With rSCAN, we obtain for a 2D sheet of O2Sn (uniaxial ΔL/L_0 = -1% along the in-plane direction orthogonal to a shortest lattice vector) a mean electron mass of 0.35 m_e. With r2SCAN meta-GGA, we obtain for CuLaO4Sr (#65) (biaxial ε_∥ = -2.4%, (001) plane) a volume of 12.8 Å³/atom. With vdW-DF2, we obtain for CrInO3 (#161) (biaxial ε_∥ = -2%, (10-10) plane) a net moment of 0.60 μB/atom. Experiment gives MgO6Ta2 (P42/mnm) at ambient pressure a volume of 11.38 Å³/atom (diffraction). With DFT (PBEsol), we obtain for trirutile-type MgO6Ta2 (at a pressure of 8 GPa) a volume of 11.0 Å³/atom. Calculations on GeO4Te (#65) (at a pressure of 15 GPa) with DFT (PBE) yield a mean electron mass of 0.83 m_e. With DFT (PBEsol), we obtain for Pb2GeSiO8 (I-4) (on the lattice of Sn2GeSiO8) a computed band gap of 0.58 eV. Calculations on Hf2O8SiZr (#119) (biaxial ε_∥ = -0.75%, (001) plane) with DFT (PBEsol) yield a volume of 11.9 Å³/atom. With r2SCAN meta-GGA, we obtain for O5TaV (#11) a computed band gap of 1.82 eV. Experiment gives Zr (P63/mmc) a shear modulus of 34 GPa (polycrystal), a Young's modulus of 96.5 GPa (tempered at 650 F) and a Poisson's ratio of 0.34 (polycrystal, 295 K). Experiment gives Zr (hcp, P63/mmc) a transverse speed of sound of 2.357 km/s (polycrystal, 97.6% purity, textured). Experiment gives Zr (hexagonal, P63/mmc) a longitudinal speed of sound of 4650 m/s (298 K). Calculations on Zr (Fm-3m) with CHGNet 0.3.0 (machine-learned potential) yield a shear modulus (Hill average) of 8.43 GPa, a Young's modulus (Hill average) of 24.58 GPa, an energy relative to the P6/mmm structure of -26.05 meV/atom, a Poisson's ratio (Hill average) of 0.457, a longitudinal speed of sound in a polycrystal of 4.067 km/s and a transverse speed of sound in a polycrystal of 1.142 km/s. Calculations on a 2D sheet of SSe5Sn3 with revPBE (remark: doubtful) yield an electron affinity of 4.85 eV. Calculations on a 2D sheet of Ga2SeTe with DFT (PBEsol) yield a mean in-plane Young's modulus of the sheet of 64.58 N/m. With PET-MAD-S 1.6 (machine-learned potential), we obtain for In2AlNAs2 (Imm2) a shear modulus (Hill average) of 35.94 GPa and a Young's modulus (Hill average) of 94.01 GPa. Calculations on KLaO6Ti2 (#123) (biaxial ε_∥ = +2%, (001) plane) with DFT-LDA yield an energy relative to the unstrained cell of 10.74 meV/atom and a mean in-plane stress, positive in tension of 7.550 GPa. Calculations on Co4GeSi3 (#4) (ε = +3.6% along [010], all other strain components zero) with DFT-LDA yield a density of states within about 0.4 eV of the Fermi level of 0.598 states/eV per atom. With MACE-MPA-0 (machine-learned potential), we obtain for BaCaRu2O6 (I-42m) a lowest optical phonon at the zone centre (negative if imaginary) of -102.8 cm⁻¹. With GFN1-xTB (tight binding), we obtain for GeN8Si5 (#6) (biaxial ε_∥ = -0.8%, (001) plane) an energy relative to the unstrained cell of 1.502 meV/atom and a mean in-plane stress, positive in tension of -2.614 GPa. With DFT (PBEsol), we obtain for IrRe3 (#139) (biaxial ε_∥ = -2%, (001) plane) a density of states within about 0.2 eV of the Fermi level of 0.716 states/eV per atom, a mean Fermi velocity of 5.843 10⁵ m/s, an energy relative to the unstrained cell of 26.86 meV/atom and a mean in-plane stress, positive in tension of -15.50 GPa. Calculations on Mn2PtNi (P4/mmm) with DFT-LDA (remark: not the ground state; doubtful: it includes the strain energy of another functional's geometry) yield an energy of formation of 0.07 eV/atom. With DFT (PBE), we obtain for As2Ba2Hg3O2 (#139) a computed band gap of 0.00 eV. With DFT-LDA, we obtain for SnPb3S4 (Pm) a computed band gap of 0.00 eV. With HSE06 hybrid DFT, we obtain for GeSi (#166) (biaxial ε_∥ = -1%, (0001) plane) a computed smallest direct gap of 1.191 eV. With PET-OMat-S (machine-learned potential), we obtain for HfSi4W (#38) an energy of formation of -0.22 eV/atom. With DFT (PBE), we obtain for a 2D sheet of S5Ta3Te (biaxial strain ε_∥ = +1%) (remark: doubtful) a density of states within about 0.2 eV of the Fermi level of 0.329 states/eV per atom. With DFT (PBEsol), we obtain for InAlPAs (Pmm2) (-3% biaxial strain in the (001) plane) an energy relative to the unstrained cell of 13.79 meV/atom and a mean in-plane stress, positive in tension of -3.180 GPa. Calculations on FMnO5ScSr2 (#47) with DFT (PBEsol) (remark: not the ground state) yield a volume of 12.2 Å³/atom. Calculations on Al3PAs2 (P3m1) with r2SCAN meta-GGA yield an energy of formation of -0.66 eV/atom. Calculations on Fe2CoPd (Pmmm) with DFT (PBEsol) yield a net moment of 1.83 μB/atom. With PET-OMat-S (machine-learned potential), we obtain for BaNi2P2 (I4/mmm) (+1% biaxial strain in the (001) plane) a volume of 18.8 Å³/atom. Calculations on CdI2-type Br2Mg (biaxial ε_∥ = +0.5%, (0001) plane) with PBE+D3(BJ) yield a lowest optical phonon at the zone centre (negative if imaginary) of 93.45 cm⁻¹ and a mean electronic relative permittivity of 3.421. Calculations on a sheet of ScTeCl (on the lattice of GaTeCl) with r2SCAN meta-GGA yield an ionization energy of 7.46 eV. With PET-OMAD-S (machine-learned potential), we obtain for PbSe4W (#88) a shear modulus (Hill average) of 9.63 GPa, a Young's modulus (Hill average) of 26.58 GPa, an elastic constant C11 of 57.36 GPa, an elastic constant C12 of 32.66 GPa, an elastic constant C13 of 29.51 GPa and an elastic constant C33 of 41.05 GPa. Calculations on Al2F8KTl (#65) with r2SCAN meta-GGA (remark: doubtful: it includes the strain energy of another functional's geometry) yield an energy of formation of -3.47 eV/atom.